Computed values

## CuPdCo4 (P-6)
HSE06 results
remark: doubtful: it includes the strain energy of another functional's geometry
enthalpy of formation: 0.00 eV atom⁻¹

## CdZnSr4Si4O2S12 (P-4)
r2SCAN+rVV10 results
hole effective mass m_h* harmonically averaged over directions: 1.233 m_0

## NbAs (I41md)
r2SCAN results
bulk modulus B_0: 171 GPa
measured: bulk modulus = 179.6 GPa (tetragonal, powder, 300 K, high-pressure XRD)

## PtCoBr6 (C2/m), spins antiparallel between neighbouring (010) planes
TASK results
net magnetic moment μ: 0.00 μ_B/atom